Compound & Space group & Case & Method & Remark & Result & expt. \\
\hline
AlGa$_{2}$ScN$_{4}$ & P$\bar{4}$2m & +1% (001) biaxial strain & GLLB-SC & - & hole mass (harmonic mean over directions) 1.690 m_e & - \\
HgCd$_{2}$S$_{3}$ & Imm2 & -2.25% (001) biaxial strain, out-of-plane dimension fixed & DFT-PBEsol & - & energy relative to the unstrained cell 10.67 meV/atom; mean in-plane stress, positive in tension -3.203 GPa & - \\
WMoN2 & P-6m2 & -2.4% biaxial strain in the (0001) plane & DFT-PBEsol & - & density of states within about 0.4 eV of the Fermi level 0.469 states/eV per atom; energy relative to the unstrained cell 25.24 meV/atom; mean in-plane stress, positive in tension -17.41 GPa & - \\
beta-Sn & I41/amd & -1.6% uniaxial strain along [110] & DFT-PBEsol & - & volume 27.2 Å³ per atom & unstrained Sn (I41/amd): volume 27.05 Å³/atom (diffraction) \\
CdPbGeTe$_{4}$ & I$\bar{4}$ & - & DFT-PBEsol & - & calculated band gap 0.19 eV & - \\
Ni$_{3}$Pt$_{3}$Fe$_{2}$ & P4mm & - & DFT-PBEsol & - & volume 12.6 Å³ per atom & - \\
TaAlLi$_{4}$O$_{6}$ & Amm2 & -1.5% (100) biaxial strain & DFT-PBEsol & - & lattice constant a 3.998 Å; lattice constant b 10.17 Å; lattice constant c 6.084 Å; density 4.451 g/cm³; mean distance to the nearest neighbour 1.864 Å; shortest distance from Li to its first shell of neighbours 1.891 Å & - \\
MnCo4Ni3 & P-4m2 & +3% biaxial strain in the (100) plane, other dimensions held & PET-OMat-S (machine-learned potential) & - & energy relative to the unstrained cell 22.26 meV/atom; mean in-plane stress, positive in tension 10.10 GPa & - \\
TaSi3C2Ge2 & P3m1 & - & DFT-PBEsol & - & density 6.364 g/cm³; mean distance to the nearest neighbour 2.114 Å; lattice constant a 3.083 Å; lattice constant c 13.78 Å; mean distance from the Ta site to its 10 nearest neighbours 2.914 Å & - \\
Co3Ta2Si4 & P-3m1 & - & DFT-PBEsol & - & formation energy -0.39 eV per atom & - \\
perite BiPbO$_{2}$Cl & - & -1% (100) biaxial strain & PET-OMat-S+D3(BJ) (machine-learned potential) & - & volume 19.3 Å³ per atom & unstrained BiPbO2Cl (Cmcm): volume 19.49 Å³/atom (diffraction) \\
ordered PbBr$_{0.5}$I$_{1.5}$ & P3m1 & - & SevenNet-l3i5+D3(BJ) (machine-learned potential) & - & bulk modulus 13 GPa & - \\
Sc$_{3}$AlO$_{6}$ & R3 & +1.5% strain applied along the [0001] axis & DFT-PBE & - & volume 11.1 Å³ per atom & - \\
KCo2In9 & P6/mmm & at 1 GPa & DFT-r2SCAN & - & volume 23.0 Å³ per atom & KCo2In9 (P6/mmm) at ambient pressure: volume 23.63 Å³/atom (293 K, diffraction) \\
SnOS & P2$_{1}$3 & - & DFT-PBE & - & longitudinal speed of sound in a polycrystal 4.357 km/s; transverse speed of sound in a polycrystal 1.378 km/s; elastic Debye temperature 184.2 K & - \\
NiZrHf$_{2}$Si$_{4}$ & Pm & +2% strain applied along the [010] axis & MS2 & - & density of states within about 0.2 eV of the Fermi level 0.462 states/eV per atom & - \\
wurtzite GaN & P63mc & - & PBEsol+D3(BJ) & - & volume 11.7 Å³ per atom & volume 11.52 Å³/atom (diffraction) \\
LuIn3 & Pm-3m & - & PET-OMAD-S (machine-learned potential) & - & volume 23.2 Å³ per atom & volume 23.59 Å³/atom (diffraction) \\
InTaPBr & - & two-dimensional (2D) nanosheet & HSE03 & doubtful: the step to a band edge, which was taken from another method's bands, may not hold here & work function 3.94 eV & - \\
ZrHfCa$_{2}$O$_{6}$ & Fm$\bar{3}$m & - & DFT-PBE & - & formation energy -3.21 eV per atom & - \\
ZrTa4C5 & R-3m & -3% biaxial strain in the (0001) plane & DFT-PBE & - & strain normal to the (0001) plane 2.146 % & - \\
ordered Sn$_{0.5}$Ge$_{0.5}$ & P3m1 & - & DFT-PBEsol & - & volume 28.6 Å³ per atom & - \\
rock-salt rubidium iodide & Fm$\bar{3}$m & at p = 1 GPa & HSE06@PBE & - & calculated smallest direct gap 4.902 eV & RbI (rocksalt, Fm-3m) at ambient pressure: band gap 6.1 eV \\
GeSi7 & Amm2 & -0.5% uniaxial strain along [001] & Tersoff (force field) & - & lowest optical phonon at the zone centre (negative if imaginary) 136.7 cm⁻¹ & - \\